First-principles data

Q: What does PBEsol give for YAlN2 (P3m1, trigonal) ((0001) biaxial strain, ε = -2.4%)?
A: The mean electron mass is 0.31 electron masses.

Task: estimate the HSE06@PBE result for RbAu3Se2 (P-3m1) (+3.6% biaxial strain in the (0001) plane, other dimensions held).
Answer: computed smallest direct gap 2.611 eV

Q: What does HSE06@PBE give for 2H-zinc sulphide ((0001) biaxial strain, ε = +1.2%)?
A: The computed band gap is 3.15 eV.
In experiments on unstrained ZnS (2H, P63mc), the band gap is 3.91 eV (2 K, gap at Gamma).

Q: What does LDA give for Sb4Se3SI4 (Pm, monoclinic) (-2% strain applied along the [100] axis) (remark: doubtful: it includes the strain energy of another functional's geometry)?
A: The energy relative to the unstrained cell is -0.098 meV/atom.

Task: estimate the PBEsol result for BaPbZr2O6 (I4mm) (on the lattice of BaPbTi2O6).
Answer: mean distance to the nearest neighbour 2.096 Å and mean distance from the Zr site to its 5 nearest neighbours 1.982 Å

Task: estimate the PBE result for CsRb (P4/mmm, tetragonal) ((100) biaxial strain, ε = +2%).
Answer: volume 106.6 Å³ per atom

Task: estimate the PBE result for TiWCo4 (F-43m, cubic) ((111) biaxial strain, ε = +1.5%).
Answer: lattice constant a 6.662 Å, density 10.50 g/cm³, mean distance to the nearest neighbour 2.461 Å, shortest distance from Ti to its first shell of neighbours 2.728 Å, longest distance from Ti to its first shell of neighbours 2.891 Å and strain normal to the (111) plane -1.034 %

Task: estimate the SevenNet-l3i5 (machine-learned potential) result for InAl5N6 (R3).
Answer: energy of formation -1.16 eV per atom

Task: estimate the r2SCAN result for Ba2ScTaO6 (P4/mmm) (remark: without LO-TO splitting).
Answer: top optical phonon 754 cm⁻¹

Task: estimate the HSE06 result for CdCl2-type NiCl2 (R-3m) (+2% biaxial strain in the (0001) plane).
Answer: largest spin moment on one atom 1.646 μB
In experiments on unstrained NiCl2 (CdCl2 type, R-3m), the ordered moment is 2.11 μB (for Ni).

Task: estimate the LDA result for Janus SnSSe (P3m1, trigonal).
Answer: volume 23.2 Å³ per atom

Task: estimate the PBE+U result for Ba3Cr2MoO9 (P63/mmc).
Answer: volume 13.6 Å³ per atom

Task: estimate the PET-OMat-S+D3(BJ) (machine-learned potential) result for WMo3S8 (P63/mmc, hexagonal).
Answer: shear modulus (Hill average) 36.74 GPa, Young's modulus (Hill average) 91.72 GPa, highest zone-centre vibration of the computed cell 458.7 cm⁻¹, energy relative to the Pmm2 order -0.111 meV/atom and Poisson's ratio (Hill average) 0.248

Q: What does r²SCAN+rVV10 give for TaNbO4 (Cmmm, orthorhombic) (pressure: 9 GPa)?
A: The density of states within about 0.2 eV of the Fermi level is 0.412 states/eV per atom.

Task: estimate the PBE result for B20 MnSi (P213).
Answer: elastic constant C44 144.2 GPa and largest spin moment on one atom 0.989 μB
As measured, it has a C44 of 121.5 GPa (cubic B20, single crystal, 300 K, resonant ultrasound spectroscopy) and an ordered moment of 0.4 μB (B20, for Mn, approximate, low-temperature helical phase).

Q: What does r2SCAN give for Rb2Fe2P2O9 (P-1, triclinic)?
A: The largest spin moment on one atom is 3.990 μB.